## CsCl-type RhIn
HISS results
density of states within about 0.4 eV of the Fermi level: 0.379 states/eV per atom

## TaNi$_3$ (space group P6$_3$/mmc), neutral tantalum antisite on the nickel site (Ta$_\text{Ni}$), supercell of 24 atoms
mBEEF results
density of states within about 0.4 eV of the Fermi level: 0.603 states/eV per atom

## Ru2RhNi2Al5 (space group P4mm), neutral Ru vacancy (8-fold site), 40-atom cell, from the pure elements
DFT-LDA results
remark: doubtful: it includes the strain energy of another functional's geometry
defect formation energy: 1.4 eV

## (11-20) PbSnTe$_2$ surface (space group R-3m), d$_{slab}$ = 11.2 Å
MVS results
ionization energy: 4.4 eV

## Nb2Ni7 (space group C2/m), (001) surface, 17.6 Å film
GGA-PBEsol results
surface energy: 2.7 J/m2

## LaRuSn, (001) surface slab, thickness t ≈ 10 Å (ordered-cell indices), Lu substitution at the outermost La sites
DFT-LDA results
density of states within about 0.2 eV of the Fermi level: 0.691 states/eV per atom

## Heusler MnFe2Al (space group Fm-3m), (110) surface, 4.0 Å film
GGA-PBEsol results
remark: not the ground state
work function: 4.7 eV

## Sc$_3$Ta$_2$NbC$_6$ (space group C2/m)
r²SCAN results
volume: 12 Å³/atom

## Sr$_2$AsCl (space group R-3m)
r2SCAN-L results
hole mass (harmonic mean over directions): 0.745 m_e

## LaCo2Ga5 (space group Immm), (100) surface, 4.0 Å film
DFT-LDA results
work function: 4.0 eV

## HfSiO$_4$ (space group I4$_1$md)
r²SCAN results
remark: doubtful: the cell and its end members may not have kept one structure
energy of mixing from HfO2 and SiO2 in the P42/mnm structure: 174.5 meV/atom

## KTlTe$_5$ (space group Cm), neutral interstitial tellurium (Te$_\text{i}$), supercell of 28 atoms
TM results
remark: doubtful
density of states within about 0.4 eV of the Fermi level: 0.242 states/eV per atom

## (10-10) Cu$_4$Al surface (space group P-3m1), d$_{slab}$ = 9.1 Å
HSE results
calculated band gap: 0.0 eV

## (101) Hf$_5$SnSb$_2$ surface (space group I4/mcm), d$_{slab}$ = 5.0 Å
r²SCAN results
density of states within about 0.2 eV of the Fermi level: 0.839 states/eV per atom

## Sc3Ru2Pt (space group P4/mmm)
MACE-MPA-0 (machine-learned potential) results
elastic constant C44: 55.17 GPa
Poisson's ratio (Hill average): 0.303
longitudinal speed of sound in a polycrystal: 5.207 km/s
transverse speed of sound in a polycrystal: 2.765 km/s
elastic Debye temperature: 358.8 K

## Sr$_2$CaNbO$_6$ (space group P2$_1$/c), neutral oxygen vacancy (V$_\text{O}$) (site 1 of 3), supercell of 40 atoms
r²SCAN results
density of states within about 0.4 eV of the Fermi level: 0.739 states/eV per atom

## SnTeO$_5$ (space group C2/c)
HSE results
energy of formation: -1.0 eV/atom

## wurtzite InP
r2SCAN+rVV10 results
calculated widest gap near the Fermi level: 1.132 eV
calculated gap between filled and empty levels: 1.132 eV
observed: InP (P63mc): band gap = 1.42 eV (nanostructure, 300 K, photoluminescence)

## BaIr (space group P63/mmc), Pt substituting for Ir (site 1 of 2), 1 in 16
optB88-vdW results
density of states within about 0.4 eV of the Fermi level: 1.036 states/eV per atom

## RuCo4Al2Si3 (space group Amm2)
PET-OMat-S (machine-learned potential) results
shear modulus (Hill average): 74.05 GPa
Young's modulus (Hill average): 198.1 GPa
highest zone-centre vibration of the computed cell: 388.9 cm⁻¹
energy of mixing from RuCo4Al5 and RuCo4Si5 in the Cmmm structure: -53.91 meV/atom
Poisson's ratio (Hill average): 0.338
longitudinal speed of sound in a polycrystal: 6.630 km/s

## FeAl6 (space group Cmcm), Ga substituting for Fe, 1 in 4
r²SCAN results
density of states within about 0.4 eV of the Fermi level: 0.404 states/eV per atom

## FeNi$_4$ (space group R-3m), gold substituting for nickel (Au$_\text{Ni}$) (next to 3 Fe and 9 Ni), 1 in every 28 substituted
r²SCAN results
substitution energy: 0.7 eV

## SrBa$_2$NSb (space group P4/mmm)
DFT-LDA results
volume: 30 Å³/atom

## BaMgF4 (space group Cmc21), Cl substituting for F (site 3 of 4), 6.25% Cl
HSE results
calculated widest gap near the Fermi level: 7.807 eV
calculated gap between filled and empty levels: 7.807 eV
observed: undoped BaMgF4 (Cmc21): optical gap = 9.5 eV (absorption onset from transmission and excitation spectra)